Computed values

Pt4Al (I4/m, no. 87) by SG4 -> atomic volume 14.8 Å³ per atom
Zn7S3SeTe3 (R3m, no. 160) by DFT-PBEsol (remark: without LO-TO splitting) -> top zone-centre optical mode 325 1/cm
BaSe3 (P-421m, no. 113), +1.2% [100] uniaxial strain by DFT (r2SCAN) -> lowest zone-center optical phonon frequency (negative if imaginary) 56.89 1/cm, κ_l,avg (300 K) 0.986 W m-1 K-1, 300 K lattice thermal conductivity (LTC) transverse to the c axis 1.011 W m-1 K-1, κ_ph ∥ c at 300 K 0.936 W m-1 K-1, Tr(κ_L)/3 at 300 K with zero isotopic mass variance 0.990 W m-1 K-1 [expt.: unstrained BaSe3 (P-421m): thermal conductivity = 1.07 W/(m K) (polycrystal, 295 K, total thermal conductivity of a semiconductor)]
KGaH4 (F-43m) by hybrid DFT (HSE06) -> atomic volume 16.8 Å³ per atom [expt.: KGaH4 (Pnma): volume = 15.26 Å³/atom (diffraction)]
Ba3SrTa2O9 (P-3m1, no. 164), +2.4% (10-10) biaxial strain by DFT-PBEsol (remark: without LO-TO splitting) -> top zone-centre optical mode 810 1/cm
Ga6P2As3Sb (P-4m2, no. 115) by B3PW91 -> computed E_g^dir 1.546 eV
ordered K0.5Na0.5CuSe (P-3m1, no. 164), (0001) plane strained biaxially by -3%, remaining dimensions unchanged by hybrid DFT (HSE06) (remark: without LO-TO splitting) -> top zone-centre optical mode 238 1/cm
LuHTeSe (Pm, no. 6) by rVV10 -> bulk modulus K 25 GPa